Calculated properties

Q: What does r2SCAN meta-GGA give for TiMnFeAl [F-43m]?
A: The volume is 13.8 Å³ per atom.

Task: estimate the HSE06 hybrid DFT result for PbGe2I6 [R-3, #148] (carriers: holes).
Answer: hole mass in HSE06, in the lightest direction 0.98 mₑ, hole mass in HSE06, in the heaviest direction 1.34 mₑ, assured density-of-states mass of the holes in HSE06 1.48 mₑ, complexity factor of the holes in HSE06 1.4, assured complexity factor of the holes in HSE06 1.4 and least vertical distance from the holes' band to the next, near its edge, in HSE06 0.38 eV

Q: What does r2SCAN meta-GGA give for HgIn4As5 [I-4, #82]?
A: The energy of formation is -0.23 eV per atom.

Task: estimate the r2SCAN meta-GGA result for the (01-12) surface of corundum-type V2O3 [R-3c].
Answer: work function 3.88 eV
In the lab, V2O3 (R-3c) shows a work function of 4.9 eV (average for clean surface).

Task: estimate the r2SCAN meta-GGA result for V7Fe17Ga8 [I4mm, #107].
Answer: energy of formation -0.14 eV per atom

Task: estimate the G₀W₀@PBEsol result for Fe8NiPd3 [P4/mmm, #123] (start: PBEsol).
Answer: lifetime of electrons at 2 eV by G0W0 from PBEsol 2.2 fs, lifetime of holes at 2 eV by G0W0 from PBEsol 2.6 fs and ratio of majority to minority electrons' paths at 2 eV by G0W0 from PBEsol 31.6

Q: What does r2SCANh give for NaAuGa2S4 [Cm, #8]?
A: The energy of formation is -0.83 eV per atom.

Task: estimate the r2SCAN+rVV10 result for H12B3P2N [Amm2, #38].
Answer: energy of formation -0.24 eV per atom

Task: estimate the r2SCAN meta-GGA result for the (112) facet of ZnGaAlSiN4 [I-4, #82] (remark: may be polar).
Answer: surface energy 3.10 J/m²

Task: estimate the optB86b-vdW result for PbS [P4/nnc, #126].
Answer: volume 26.8 Å³ per atom
Experiment gives PbS (Fm-3m) a volume of 25.86 Å³/atom (120 K, diffraction).

Task: estimate the r2SCAN meta-GGA result for SnTa2O6 [P4, #75].
Answer: volume 14.1 Å³ per atom
In experiments on SnTa2O6 (Cc), the volume is 12.85 Å³/atom (diffraction).

Q: What does r2SCAN+rVV10 give for RbCuSe4 [P212121]?
A: The shear modulus is 14 GPa and the Young's modulus is 34 GPa.

Q: What does r2SCAN meta-GGA give for LuScSb2 [R-3m, #166]?
A: The shear modulus is 42 GPa and the Young's modulus is 106 GPa.

Task: estimate the r2SCAN+rVV10 result for BiInS2 [Cmcm, #63].
Answer: bulk modulus 57 GPa

Q: What does Boltzmann equation in r2SCAN give for NiPd3O8 [P4332, #212] (temperature: 300)?
A: The mean lattice thermal conductivity in r2SCAN at 300 K is 54.4 W/(m K), the lattice thermal conductivity in its worst direction at 300 K by the Boltzmann equation in r2SCAN is 54.43 W/(m K), the ratio of the best direction's lattice thermal conductivity to the worst's at 300 K by the Boltzmann equation in r2SCAN is 1.00, the mean width of the phonons, as a share of their frequency, at 300 K by the Boltzmann equation in r2SCAN is 0.20 % and the share of the lattice thermal conductivity that is tunnelling between modes at 300 K by the Boltzmann equation in r2SCAN is 1.00 %.

Q: What does r2SCAN+rVV10 give for the (01-15) surface of Bi3PTe2Br2 [R3m]?
A: The surface energy is 0.47 J/m².

Task: estimate the r2SCAN meta-GGA result for OsO2 [P42/mnm, #136].
Answer: width of the clear window above the lowest plasmon 0.68 eV, width of the hyperbolic range of photon energy 0.00 eV, chroma C* 74, lightness L* 83, redness a* -13 and yellowness b* 72

Task: estimate the HSE06 hybrid DFT result for Tl2CdSiTe4 [I-42m, #121].
Answer: computed band gap 1.21 eV

Q: What does r2SCAN0 give for GeSiO4 [I-4, #82]?
A: The net moment is 0.00 μB per atom.

Q: What does anisotropic Eliashberg theory in PBEsol give for Nb6InSi [F4132, #210]?
A: The superconducting temperature by anisotropic Eliashberg theory is 24.4 K.

Task: estimate the r2SCAN meta-GGA result for the (001) facet of Li2La2PdPt3O8 [Pmm2, #25].
Answer: surface energy 0.97 J/m²

Q: What does HSE06+D3 give for MgSbSe2I [P21/m, #11]?
A: The energy of formation is -0.79 eV per atom.

Task: estimate the r2SCAN meta-GGA result for Ag2InBS4 [I-4, #82].
Answer: volume 20.2 Å³ per atom

Task: estimate the r2SCAN meta-GGA result for Cs2BrCl5 [P21/m, #11].
Answer: shear modulus 3 GPa and Young's modulus 9 GPa